Simulation summary

When Al2AsSb in Pmn21 (-4.5% uniaxial strain along [010]) is calculated with PBE+D3(BJ), the calculated electronic band gap is 0.86 eV.

When ordered Hf0.25Ti0.75O2 in #8 (-3.6% biaxial strain in the (001) plane, other dimensions held) is calculated with WC, the calculated electronic band gap is 3.09 eV.

We ran PBE on Ba2CaNb3O9 in #65 (+2% uniaxial strain along [100], other dimensions held) and found that its calculated electronic band gap is 0.00 eV.

As measured, Ga0.75Al0.25N (alloy, P63mc) has a band gap of 3.95 eV (film, 106 nm, 300 K, spectroscopic ellipsometry). When ordered Ga0.75Al0.25N in #6 (-1.5% biaxial strain in the (001) plane) is calculated with HSE06@PBE, the calculated electronic band gap is 3.60 eV.

When ScGe2SbTe5 in #156 (+1.5% biaxial strain in the (0001) plane) is calculated with GW (G0W0@PBEsol), the calculated electronic band gap is 0.55 eV.

When Ge4SSe2Te in Pm (+3.6% uniaxial strain along [100], other dimensions held) is calculated with rev-vdW-DF2 (remark: doubtful: the k-points may have missed a band edge, or a crossing of bands), the calculated electronic band gap is 0.80 eV.

When In3GaAl2N6 in #8 (+2.4% biaxial strain in the (001) plane) is calculated with HSE06@PBE, the calculated electronic band gap is 1.91 eV.

We ran revPBE on Ge2CO6 in #21 (on the lattice of Si2CO6) and found that its calculated electronic band gap is 4.13 eV.

Experiment gives GaN (P63mc) a band gap of 3.39 eV (wurtzite, 298 K). When hexagonal gallium nitride is calculated with GW (G0W0@LDA), the calculated electronic band gap is 3.24 eV.

When TiGeSiO6 in #3 (-1% biaxial strain in the (001) plane) is calculated with HSE06, the calculated electronic band gap is 6.08 eV.

When Ag2HfMoF12 in #65 is calculated with rev-vdW-DF2 (remark: doubtful: the gap is so narrow that the bands may be crossed or inverted), the calculated electronic band gap is 0.05 eV.

When GaAl3P2Sb2 in #160 is calculated with PBE, the calculated electronic band gap is 0.00 eV.

We ran GW (G0W0@PBE) on ordered W0.5Mo0.5Te2 in #8 (at 2 GPa) and found that its calculated electronic band gap is 0.86 eV.

We ran r2SCANh on GeCSi10 in #8 (+2.25% shear strain between [010] and [001]) and found that its calculated electronic band gap is 0.56 eV.

When ZrTi6N7 in C2/m (-0.8% biaxial strain in the (001) plane) is calculated with r2SCAN, the calculated electronic band gap is 0.00 eV.

We ran LDA on Cu2NiSn in #6 (+3% shear strain between [001] and [010]) and found that its calculated electronic band gap is 0.00 eV.

We ran PBEsol on BaCaTiNbO6 in #99 (at 10 GPa) and found that its calculated electronic band gap is 0.00 eV.

As measured, ZnO0.5S0.5 (alloy) has a band gap of 2.6 eV (films by pulsed laser deposition and ALD). We ran HSE06@PBE on Zn2SO in #8 (+3% shear strain between [001] and [100]) and found that its calculated electronic band gap is 2.66 eV.

When ordered Ge0.25Si0.75O2 in #5 (at 12 GPa) is calculated with LDA, the calculated electronic band gap is 4.66 eV.

We ran HSE06@PBE on Ba2PbSn3O9 in #123 and found that its calculated electronic band gap is 2.31 eV.

As measured, In0.5Ga0.5N (alloy, wurtzite, P63mc) has a band gap of 1.75 eV (film, 295 K, optical absorption). When ordered In0.5Ga0.5N in #115 is calculated with GW (G0W0@PBE), the calculated electronic band gap is 0.90 eV.

We ran PBE on PbZrO2Se in #123 (at 15 GPa) (remark: doubtful: the cell may not be fully relaxed) and found that its calculated electronic band gap is 0.79 eV.

We ran PBE on ordered Sc0.25Al0.75N in #8 and found that its calculated electronic band gap is 3.38 eV.

We ran PBEsol on TiBiSc2O6 in #146 (remark: doubtful: the gap is so narrow that the bands may be crossed or inverted) and found that its calculated electronic band gap is 0.05 eV.